First-principles data

crystal & symmetry & case & theory & result & observed \\
\hline
monoclinic ordered Si2.5Ge0.5C2 & Cm & - & DFT (r2SCAN) & cell parameter a 10.77 Å; lattice parameter b 3.175 Å; lattice constant c 7.999 Å; ∠(a, c) of the conventional cell 119.2 ° & - \\
tetragonal ordered NiGa0.5Al0.5 & P4/mmm & Si on the Ga site (SiGa), 25% Si doping & DFT (PBE) & cell parameter a 4.015 Å; lattice constant c 3.005 Å; ⟨d⟩ from the doped site to its 8 NNs 2.397 Å; relative variation of the volume per atom -1.162 % & - \\
PbSnSe2 & R-3m & - & DFT (PBEsol) & cell parameter a 4.253 Å; lattice constant c 20.86 Å; calculated density 7.379 g/cm^3; mean nearest-neighbour distance 2.992 Å; shortest interatomic distance d_min 2.975 Å & - \\
BiSbSeTe2 & - & freestanding sheet & DFT (PBEsol) & cell parameter a 4.200 Å; lattice parameter b 7.290 Å; thickness between the outermost atoms 7.154 Å & - \\
trigonal ordered Sc0.5Ga0.5N & P3m1 & - & DFT (PBEsol) & cell parameter a 3.359 Å; lattice constant c 5.221 Å; calculated density 4.646 g/cm^3; mean nearest-neighbour distance 1.984 Å; shortest interatomic distance d_min 1.945 Å & - \\
GaAlO3 & R32 & Hg substituting for Al, 1 in 8 & DFT (PBEsol) & cell parameter a 4.952 Å; lattice constant c 13.36 Å; ⟨d⟩ from the doped site to its 6 NNs 2.219 Å; relative variation of the volume per atom 3.551 % & - \\
trigonal RbLi2H3 & P-3m1 & - & DFT (r2SCAN) & cell parameter a 3.301 Å; lattice constant c 8.456 Å & - \\
trigonal ordered In0.5Ga0.5P0.5As0.5 & P3m1 & Se on the As site (SeAs) (next to 1 Ga and 3 In), 1 out of 8 & DFT (PBEsol) & cell parameter a 4.082 Å; lattice constant c 13.43 Å; ⟨d⟩ from the doped site to its 4 NNs 2.650 Å; relative variation of the volume per atom 0.712 % & - \\
orthorhombic CoNiB & Fmmm & - & DFT (PBEsol) & cell parameter a 4.152 Å; lattice parameter b 6.935 Å; lattice constant c 6.987 Å; calculated density 8.480 g/cm^3; mean nearest-neighbour distance 2.097 Å; shortest interatomic distance d_min 2.076 Å & - \\
orthorhombic ordered Sn0.5Ge0.5O2 & Cmmm & Hf on the Ge site (HfGe), 1 out of 4 & DFT (PBEsol) & cell parameter a 6.578 Å; lattice parameter b 6.605 Å; lattice constant c 3.091 Å; ⟨d⟩ from the doped site to its 6 NNs 2.068 Å; relative variation of the volume per atom 3.824 % & - \\
TaVN2 & P-6 & Sb substituting for Ta (site 2 of 3), 16.7% Sb & DFT (PBEsol) & cell parameter a 5.062 Å; lattice constant c 5.764 Å; ⟨d⟩ from the doped site to its 6 NNs 2.357 Å; relative variation of the volume per atom 3.212 % & - \\
B2 MgAg & - & - & DFT (PBE) & cell parameter a 3.333 Å; calculated density 5.929 g/cm^3; mean nearest-neighbour distance 2.886 Å; average bond length from Mg to its 8 closest atoms 2.886 Å & a = 3.302 Å (diffraction), density = 6.033 g/cm³ (beta', single crystal, 300 K) \\
cubic ordered Al0.25Ga0.75Sb & P-43m & - & DFT (PBE) & cell parameter a 6.210 Å & - \\
211 MAX phase Nb2AlC & - & Cd on the Al site (CdAl), (0001) biaxial strain ε_∥ = -0.75% (ordered-cell indexing), 1 of 8 sublattice sites & DFT (PBE) & cell parameter a 3.093 Å; lattice constant c 14.13 Å; ⟨d⟩ from the doped site to its 12 NNs 3.015 Å; relative variation of the volume per atom 0.848 % & - \\
LiC6 & Cmmm & N substituting for C, 1 in 24 & DFT (PBE) & cell parameter a 4.316 Å; lattice parameter b 7.476 Å; lattice constant c 3.771 Å; ⟨d⟩ from the doped site to its 3 NNs 1.437 Å; relative variation of the volume per atom 0.159 % & - \\
WMoO6 & P4/nmm & N substituting for O (next to 1 W), 1 in 24 & DFT (PBEsol) & cell parameter a 5.299 Å; lattice constant c 7.963 Å; average distance from the dopant site to its nearest neighbor 1.791 Å; relative variation of the volume per atom 0.249 % & - \\